NbVMn2 (P4/mmm, tetragonal); HSE06 hybrid DFT; calculated band gap 0.00 eV
MgSc3Ir2, (110)-oriented slab, ~9 Å thick, indexed on the ordered crystal's axes, outermost Ir replaced by Ni; HISS; calculated band gap 0.00 eV
Ba2SnTe3 (11-20) surface (P-3m1, trigonal), 11.9 Å thin film; HISS+SOC; calculated band gap 1.47 eV
IrGa2 (10-10) surface (P-62m, hexagonal), 12.3 Å thin film; r2SCAN meta-GGA; calculated band gap 0.00 eV
Nb4N5 (100) surface (I4/m, tetragonal), 13.7 Å thin film; HISS+SOC; calculated band gap 0.00 eV
MgLa2Pt2Al3 (010) surface (Cm, monoclinic), 10.8 Å thin film; DFT (PBEsol); calculated band gap 0.00 eV
orthorhombic antimony(III) selenide (Pnma, orthorhombic); HSE06+D3; calculated band gap 1.43 eV; vs experiment: band gap 1.2 eV (orthorhombic)
V4Pd (Fmmm), (100) surface, 9.2 Å film; HSE06 hybrid DFT; calculated band gap 0.00 eV
BaCrS3 (10-10) surface (P6_3/mmc, hexagonal), 11.4 Å thin film; r2SCAN meta-GGA; calculated band gap 0.00 eV
TiTaNi2Si4 (Pmm2, orthorhombic); DFT (PBEsol); calculated band gap 0.00 eV
Hf4IrAu (P4/mmm), (110) surface, 6.8 Å film; HSE06 hybrid DFT; calculated band gap 0.00 eV
CaNbRh2 (P4/mmm), (110) surface, 4.4 Å film; HSE06 hybrid DFT; calculated band gap 0.00 eV
alpha-PbO2-type magnesium fluoride (010) surface, 11.1 Å thin film; DFT (PBEsol); calculated band gap 6.48 eV; vs experiment: bulk MgF2 (P42/mnm): band gap 12.4 eV (reflectance)
La2Ni2Zn (100) surface (Immm, orthorhombic), 8.6 Å thin film; HSE12s+SOC; calculated band gap 0.00 eV
CdHg2S3 (100) surface (I-4m2, tetragonal), 8.3 Å thin film; HSE06 hybrid DFT; calculated band gap 1.77 eV
InGaPAs (010) surface (Pmm2, orthorhombic), 6.1 Å thin film; HSE06 hybrid DFT; calculated band gap 0.66 eV